DFT results

[HSE06] PbB₂Se₄ in I422: mean atomic volume = 22 Å^3/atom
[HSE06] TaNb₂Cr₄Mo in Pmmm: mean atomic volume = 14 Å^3/atom
[r²SCAN] V2WMn2 in R-3m (remark: doubtful: a missing or small moment may come from starting with too little spin, or none): mean atomic volume = 13 Å^3/atom
[rev-vdW-DF2] Hf₃TiSe₈ in R3̄m: mean atomic volume = 25 Å^3/atom
[PET-OMat-S (machine-learned potential)] Pd₅Mg in C2/m: mean atomic volume = 16 Å^3/atom
[PBEsol] FeBiO₄ in I4₁/a, under an applied pressure of 3 GPa: mean atomic volume = 12 Å^3/atom
[PBEsol] Mg₄SSe₂Te in I4̄2m: mean atomic volume = 27 Å^3/atom
[PBEsol] Sc₃Ni₂Ag in P4/mmm: mean atomic volume = 17 Å^3/atom
[GFN1-xTB (tight binding)] GeC in R3m: mean atomic volume = 12 Å^3/atom
[PET-OMat-S (machine-learned potential)] Sc₄Fe in I4/m: mean atomic volume = 21 Å^3/atom
[r²SCAN] Pt2ZrTeSe5 in Cm: mean atomic volume = 26 Å^3/atom
[SevenNet-0 (machine-learned potential)] La₃Ni₂Sn₇ in Cmmm: mean atomic volume = 25 Å^3/atom
[MACE-MPA-0 (machine-learned potential)] WAlO₄ in Cmmm, +1.5% equibiaxial strain in (001) (remark: doubtful: it relaxed to a cell whose proportions differ from the given one's by over 8%): mean atomic volume = 11 Å^3/atom; vs experiment: unstrained WAlO4 (C2/m): volume = 9.78 Å³/atom (diffraction)
[PBEsol] In₂GaAs₃ in Immm: mean atomic volume = 21 Å^3/atom
[SevenNet-0 (machine-learned potential)] VMoPt8 in P4/m: mean atomic volume = 15 Å^3/atom
[r²SCAN] MgZn₃Po₄ in P4̄3m: mean atomic volume = 33 Å^3/atom
[HSE06] Ce2ZnNiN in P4/mmm: mean atomic volume = 18 Å^3/atom
[MACE-MPA-0 (machine-learned potential)] Au₅PbGe in P4/mmm: mean atomic volume = 21 Å^3/atom
[r²SCAN] In₄Bi in P3̄m1: mean atomic volume = 28 Å^3/atom
[PBEsol] NbO₂ in Pbca: mean atomic volume = 11 Å^3/atom; vs experiment: NbO2 (I41/a): volume = 11.69 Å³/atom (diffraction)
[HSE06] MgCdZn₂Se₂S₂ in Cm: mean atomic volume = 24 Å^3/atom
[r²SCAN] Hf₆VSb₂ in P6̄2m: mean atomic volume = 21 Å^3/atom
[N12] InGa₄P₃Sb₂ in Imm2, under uniaxial strain of +1.6% in the [001] direction: mean atomic volume = 24 Å^3/atom
[HSE06+D3(BJ)] CH3SiNO in Pnma, at 4 GPa: mean atomic volume = 10 Å^3/atom
[PET-OMat-S (machine-learned potential)] chalcopyrite CuAlTe₂, under uniaxial strain of -2.25% in the [001] direction: mean atomic volume = 28 Å^3/atom
[PBEsol] RbIn₂GaI₄ in P2/m: mean atomic volume = 40 Å^3/atom
[r²SCAN] SrPtP₆ in C2/m: mean atomic volume = 22 Å^3/atom
[SevenNet-0 (machine-learned potential)] MgGd₃O in R3̄m: mean atomic volume = 23 Å^3/atom
[MACE-MPA-0+D3(BJ) (machine-learned potential)] HfTiSnS6 in R-3, R-3 order with 0% unlike pairs (remark: doubtful: it relaxed to a cell whose proportions differ from the given one's by over 8%): mean atomic volume = 21 Å^3/atom
[HSE06] VPdS₂ in P6̄m2: mean atomic volume = 16 Å^3/atom
[HSE06] InTe2 in P-3m1: mean atomic volume = 30 Å^3/atom
[HSE06] MgC2 in P42/mnm: mean atomic volume = 13 Å^3/atom